Computed values

orthorhombic PbHfO3 [Pbam] | PBE+D3 | C33 249 GPa | C44 71.6 GPa | C66 81.1 GPa
LiSrAlF6 [P-31c] | vdW-DF3-opt2 | C33 99.7 GPa | C44 45.2 GPa | C66 33.5 GPa
chalcopyrite ZnGeP2 [I-42d] | rev-vdW-DF2 | C33 121 GPa | C44 63.6 GPa | C66 62.8 GPa
rock-salt SnTe [Fm-3m] | HSEsol | C33 142 GPa | C44 18.3 GPa | C66 18.3 GPa; vs experiment: C44 = 11.72 GPa (298 K)
PdCrO2 delafossite | AM05 | C33 540 GPa | C44 52.8 GPa | C66 53.6 GPa
dolomite CaMg(CO3)2 [R-3] | r2SCAN+rVV10 | C33 119 GPa | C44 44.2 GPa | C66 72.4 GPa; vs experiment: C33 = 112.8 GPa (ultrasonic), C44 = 39.8 GPa (dolomite, 298 K)
BaV2O6·H2O [P212121] | r2SCAN | C33 33.5 GPa | C44 15.4 GPa | C66 27.2 GPa
Ca2N [R-3m] | rev-vdW-DF2 | C33 57.9 GPa | C44 4.0 GPa | C66 37.9 GPa
cubic perovskite RbCaF3 | revPBE | C33 83.2 GPa | C44 19.7 GPa | C66 19.7 GPa
γ-CuBr | r2SCAN0 | C33 53.5 GPa | C44 16.5 GPa | C66 16.5 GPa; vs experiment: C44 = 14.7 GPa
AlB2-type ZrB2 | optB88-vdW | C33 422 GPa | C44 243 GPa | C66 243 GPa; vs experiment: C33 = 436 GPa (hexagonal), C44 = 247.5 GPa (single crystal, 300 K), C66 = 255.4 GPa (single crystal, 300 K, rectangular parallelepiped resonance)
kagome-staircase Ni3V2O8 | r2SCAN+U | C33 237 GPa | C44 64.5 GPa | C66 68.8 GPa